Computed values

[PET-OMAD-S (machine-learned potential)] TaNbS4 (P63/mmc), neutral vacant Ta site, 36-atom simulation cell, with respect to the elemental phases (remark: doubtful: it includes the strain energy of another functional's geometry): defect formation energy = 5.42 eV
[r²SCAN] 3R-calcium disilicide, As dopant on a Si site, on 1 of 32 sublattice sites (remark: doubtful): density of states within about 0.4 eV of the Fermi level = 0.213 states/eV per atom
[PBE] K2PdAs2 (100) (Cmcm), 13.2 Å thick film: ionization potential = 2.56 eV
[r²SCAN] BaNiS2 (P4/nmm), (100) surface, 4.3 Å film: work function = 4.03 eV
[PBE] AgCuAl2 (010) (Cm), 4.4 Å thick film (remark: doubtful): density of states within about 0.2 eV of the Fermi level = 0.343 states/eV per atom
[PBE] CdHgIn2Al2O8 (Pm): density = 6.701 g/cm³, mean distance to the nearest neighbour = 2.018 Å, lattice constant a = 5.808 Å, lattice constant b = 3.355 Å, lattice constant c = 9.418 Å, β of the conventional cell = 101.9 °
[HSE06+D3(BJ)] 4H-germanium carbide, neutral vacant C site (site 2 of 2), 32-atom simulation cell, -2% equibiaxial strain parallel to (0001) (remark: doubtful): net spin moment of the cell = 0.500 μB, largest spin moment on one atom = 0.143 μB
[r2SCAN+D4] La3In4Cl (I4/mcm): density of states within about 0.4 eV of the Fermi level = 0.365 states/eV per atom
[HSE06@PBE] InAl2P3 (11-20) (P3m1), 4.0 Å thick film: ionization potential = 6.31 eV
[PET-OMAD-S (machine-learned potential)] CuAl3 (C2/m), Ge substituting for Al (next to 9 Al and 3 Cu), 1 in 27: substitution energy = 0.33 eV
[PBEsol] rock-salt rubidium chloride (001), 19.6 Å thick film: electron affinity = 1.26 eV [experimental value: RbCl (Fm-3m): electron affinity = 0.5 eV (film, photoelectric yield with synchrotron radiation)]
[r2SCAN+rVV10] TiMo3S4Se4 (Pmm2): lattice constant a = 3.263 Å, lattice constant b = 12.67 Å, lattice constant c = 5.686 Å
[PET-MAD-S 1.6 (machine-learned potential)] zinc-blende indium nitride: bulk modulus = 138 GPa [experimental value: InN (wurtzite, P63mc): bulk modulus = 144 GPa (X-ray diffraction)]
[LDA] Ru3Al (Fm-3m), neutral vacant Ru site (next to 8 Ru), 32-atom cell, Al-rich growth conditions: defect formation energy = 1.14 eV
[LDA] SiGe5N8 (Pm), neutral Ge vacancy (site 1 of 5), 28-atom cell: net spin moment of the cell = 4 μB, largest spin moment on one atom = 1.032 μB
[PBEsol] YGa2 (P6/mmm), Al dopant on a Ga site, on 1 of 16 sublattice sites: density of states within about 0.4 eV of the Fermi level = 0.476 states/eV per atom